Computed values

[PBEsol] Na₃Bi (space group Fm3̄m, No. 225): volume = 27.4 Å³/atom
[TPSS] LaAu2 (space group Imma): volume = 23.6 Å³/atom
[PET-OMat-S (machine-learned potential)] NbMo₃N₄ (space group P6̄m2, No. 187): volume = 10.3 Å³/atom
[rigid-ion Morse (force field)] MgZn₂O₃ (space group Cm, No. 8), -1.5% equibiaxial strain in (001): volume = 11.6 Å³/atom
[PET-MAD-S 1.6 (machine-learned potential)] ordered Cd₀.₅Zn₀.₅Te (space group Pmm2, No. 25), +0.5% equibiaxial strain in (001): volume = 31.9 Å³/atom
[MACE-MPA-0 (machine-learned potential)] chalcopyrite CdGeAs₂: volume = 26.3 Å³/atom
[GFN1-xTB (tight binding)] TaSi₅Ge₆ (space group C2, No. 5): volume = 23.0 Å³/atom
[PET-MAD-S 1.6 (machine-learned potential)] LiBO₂ (space group P2₁/c, No. 14), -1% equibiaxial strain in (001): volume = 9.2 Å³/atom [experiment: unstrained LiBO2 (P21/c): volume = 9.26 Å³/atom (diffraction)]
[PET-OMat-S (machine-learned potential)] ordered Hf₀.₄Zr₀.₆N (space group C2/m, No. 12), +2.4% equibiaxial strain in (010): volume = 12.3 Å³/atom
[PBE] Pd₂Ni₃ (space group R3̄m, No. 166): volume = 12.9 Å³/atom
[PBEsol] NiCrP (space group P6̄2m, No. 189): volume = 11.3 Å³/atom
[MACE-MPA-0 (machine-learned potential)] InSbS₄ (space group Cmmm, No. 65): volume = 24.2 Å³/atom
[PBEsol] LaZnSn (space group Ima2, No. 46), +1.6% [010] uniaxial strain: volume = 25.1 Å³/atom
[PBE] Mg6SeTe5 (space group P-3m1): volume = 26.2 Å³/atom
[LDA] TaN (space group P6₃mc, No. 186): volume = 12.5 Å³/atom [experiment: TaN (P6/mmm): volume = 11.28 Å³/atom (diffraction)]
[PBEsol] KFeCl3 (space group Pnma), -0.75% biaxial strain in the (010) plane: volume = 22.1 Å³/atom [experiment: unstrained KFeCl3 (Pnma): volume = 23.70 Å³/atom (diffraction)]
[MEAM (force field)] Pt2Mo-type VNi2 (space group Immm), at 4.5 GPa (remark: doubtful: it relaxed to a cell whose proportions differ from the given one's by over 8%): volume = 11.9 Å³/atom [experiment: VNi2 (Immm) at ambient pressure: volume = 11.57 Å³/atom (diffraction)]
[PBE] cuprite (Cu₂O): volume = 13.3 Å³/atom [experiment: volume = 12.97 Å³/atom (diffraction)]
[PET-OMat-S (machine-learned potential)] TiBiSc₂O₆ (space group R32, No. 155), at 6 gigapascals: volume = 12.3 Å³/atom
[LDA] ordered Ga₀.₂₅Al₀.₇₅N (space group Cm, No. 8): volume = 10.4 Å³/atom
[PET-OMAD-S (machine-learned potential)] MgAl₂S₂Se₂ (space group I4₁md, No. 109): volume = 20.3 Å³/atom
[PBEsol] Sn₃Zr₃N₈ (space group Imm2, No. 44): volume = 13.4 Å³/atom
[vdW-DF-cx] MgAl (space group P4/mmm, No. 123): volume = 19.1 Å³/atom
[PBEsol] PdNi₃Ge₂Si₂ (space group Pm, No. 6), -1.5% equibiaxial strain in (001): volume = 13.0 Å³/atom
[r²SCAN] CaGa₂ (space group P6₃/mmc, No. 194), at 1 gigapascals: volume = 20.6 Å³/atom
[r²SCAN] ordered In₀.₇₅Ga₀.₂₅Te (space group I4̄2m, No. 121): volume = 32.2 Å³/atom
[PBE] Hf₂SnSiO₈ (space group Cmm2, No. 35): volume = 11.4 Å³/atom
[PBE] RuNbC₂ (space group P6̄m2, No. 187), at 6 gigapascals: volume = 12.0 Å³/atom
[r²SCAN] ScGaO₃ (space group R32, No. 155), -2.4% equibiaxial strain in (0001): volume = 10.4 Å³/atom
[PBEsol] GeSiS₂Se₂ (space group C2, No. 5), -0.5% [001] uniaxial strain: volume = 24.5 Å³/atom
[optB88-vdW] ordered Ga₀.₈Al₀.₂P (space group R3m, No. 160): volume = 21.0 Å³/atom
[revPBE] CsTiICl₂ (space group P4/mmm, No. 123), -1.5% [100] uniaxial strain: volume = 33.5 Å³/atom